SrAuGa in Pnma; DFT-PBEsol; formation energy from the elements: -0.67 eV per atom
zircon-type scandium vanadate, -3.6% uniaxial strain along [001]; DFT-HSE06; strong-absorption onset (α = 10 μm⁻¹): 5.354 eV; R(589 nm): 12.86 %; refractive index at 589 nm: 2.118; k at 589 nm: 0.000; refractive index at 193 nm: 2.577; k at 193 nm: 1.004
RbICl2 in P63/mmc; DFT-r2SCAN; formation energy from the elements: -1.29 eV per atom [lab value: RbICl2 (Pnma): formation enthalpy -491.3 kJ/mol (powder, reaction calorimetry with aqueous silver nitrate)]
Zr2SnS6 in P-3m1; HSE06+D3; lattice parameter a: 3.657 Å; length of lattice vector c: 18.09 Å; ρ_calc: 3.913 g/cm³; mean nearest-neighbour (NN) spacing: 2.557 Å; minimum distance from S to its nearest neighbors: 2.555 Å; maximum distance from S to its first-shell neighbors: 2.559 Å
Ag3HfH7 in Fmm2; AM05 (remark: doubtful: it includes the strain energy of another functional's geometry); formation energy from the elements: 0.04 eV per atom
MgGa2SnN4 in Pmm2; DFT-PBEsol; volume per atom: 12.6 Å3/atom
Cr5B3 in I4/mcm; WC; density of states N(E) averaged over approximately EF ± 0.4 eV: 0.810 states/eV per atom
titanium monoboride in Pnma; DFT-HSE06; volume per atom: 10.4 Å3/atom [lab value: volume 10.67 Å³/atom (diffraction)]
Mg2Zn4Se5S in P1; r²SCAN+rVV10; computed bandgap: 2.11 eV
WMn2B4 in Immm, +4.5% biaxial strain in the (010) plane; DFT-r2SCAN (remark: doubtful); strain energy per atom: 57.88 meV/atom; average in-plane stress (tensile positive): 21.61 GPa
Zr2TiGe2 in P4/mbm; OFR2; formation energy from the elements: -0.81 eV per atom
lanthanum monogermanide in P63/mmc, started as wurtzite; DFT-r2SCAN; volume per atom: 37.6 Å3/atom [lab value: LaGe (Cmcm): volume 26.46 Å³/atom (diffraction)]
K2NaP in P63/mmc; DFT-PBEsol (remark: without LO-TO splitting); highest Γ-point phonon frequency: 184 cm-1
Co6CuAg in Pmm2, at 5 GPa; DFT-PBEsol; volume per atom: 11.1 Å3/atom
TaSi7C8 in P3m1; PET-OMat-S (machine-learned potential); C44: 71.30 GPa; ν_VRH: 0.249; polycrystalline longitudinal sound velocity: 9.050 km/s; polycrystalline shear wave velocity: 5.232 km/s; Debye characteristic temperature from elastic data: 778.6 K
La4SiSbSe2 in Imma, on the lattice of La4SiSbTe2; DFT-r2SCAN; computed bandgap: 0.00 eV
GeBi2Se4, two-dimensional (2D) nanosheet; HSE12s (remark: doubtful); conduction band minimum below the vacuum level: 4.79 eV
Li9Mg2GeO3 in P-3m1; DFT-r2SCAN; ρ_calc: 1.858 g/cm³; mean nearest-neighbour (NN) spacing: 2.154 Å; lattice parameter a: 5.787 Å; length of lattice vector c: 7.141 Å; mean Ge-site bond distance (CN = 12): 2.840 Å
GdPd2Ga3 in P6/mmm; DFT-r2SCAN; volume per atom: 17.5 Å3/atom
BaAuP in P-6m2, +0.5% uniaxial strain along [0001]; DFT (LDA); density of states N(E) averaged over approximately EF ± 0.2 eV: 0.157 states/eV per atom; strain energy per atom: 0.222 meV/atom; uniaxial normal stress (compression negative): 0.398 GPa
Cs2PdSe2 in Immm; DFT-HSE06; computed bandgap: 1.89 eV
xenon dibromide in I4/mmm; SevenNet-0+D3(BJ) (machine-learned potential) (remark: doubtful: it relaxed to a cell whose proportions differ from the given one's by over 8%); C11: 17.66 GPa; C12: 19.49 GPa; C13: 5.92 GPa; C33: 51.59 GPa; C44: -0.73 GPa
Co2Pd2Fe in I4mm; PET-OMat-S (machine-learned potential); shear modulus (VRH average): 58.88 GPa; Hill-averaged Young's modulus: 158.2 GPa; C11: 255.8 GPa; C12: 85.48 GPa; C13: 157.4 GPa; C33: 214.8 GPa
Hf6Bi2As in P-62m, on the lattice of Hf6Sb2As; DFT-r2SCAN; mean nearest-neighbour (NN) spacing: 2.776 Å; mean Bi-site bond distance (CN = 9): 2.989 Å
ScSbSe3, two-dimensional (2D) nanosheet; DFT-PBEsol (remark: doubtful); conduction band minimum below the vacuum level: 5.09 eV
Cu3NO3Se in R3c; DFT-PBEsol; me*: 0.90 m₀
C4H4Br2HgN2 in C2/c; DFT (LDA); formation energy from the elements: -0.23 eV per atom
chromium ditelluride in C2/m, spins up-up-down; r²SCAN+SOC (remark: doubtful); energy relative to the ferromagnetically initialized state: 54.99 meV per Cr atom
Mg2La2Sb2P in I4/mmm; DFT (LDA); volume per atom: 26.5 Å3/atom
CBrN in R3m; HSE06+D3; volume per atom: 23.9 Å3/atom
Sc4SnSbTe2 in P2/m; MACE-MPA-0 (machine-learned potential) (remark: without LO-TO splitting); highest Γ-point phonon frequency: 202 cm-1
Ti2Mn2Ir2GaAl in P-4m2; DFT-PBEsol; bulk modulus B0: 224 GPa